Simulation summary

r²SCAN+rVV10 run on Ba2BiSbO6 (C2/m), no spin finished: atomic volume = 15.6 Å³/atom; vs experimental value: Ba2BiSbO6 (C2/m): volume 15.54 Å³/atom (diffraction)
r²SCAN+U, scaled to measurement run on Zn2SiO4-IV finished: Mn²⁺ emission energy (r2SCAN+U) = 2.34 eV
r²SCAN+rVV10 run on Ac3InSe6 (No. 36) finished: atomic volume = 32.7 Å³/atom
DFT (r2SCAN) run on SmAg2Si2 (No. 139) finished: frequency of the highest optical mode at q = 0 neglecting LO–TO splitting = 468 cm⁻¹
DFT (r2SCAN) run on (100)-oriented AgIn2AsTe2 surface (No. 119) finished: energy of adsorption of H2O (r²SCAN meta-GGA) = -1.02 eV
hybrid DFT (HSE06) run on YInSe3 (No. 36) finished: calculated bandgap energy = 2.19 eV
r²SCAN+rVV10 run on Ti2CuIn (I4/mmm) finished: atomic volume = 16.4 Å³/atom
DFT (PBEsol) run on (21-32)-oriented Ta5Si3N surface (No. 193) finished: surface energy = 2.56 J/m²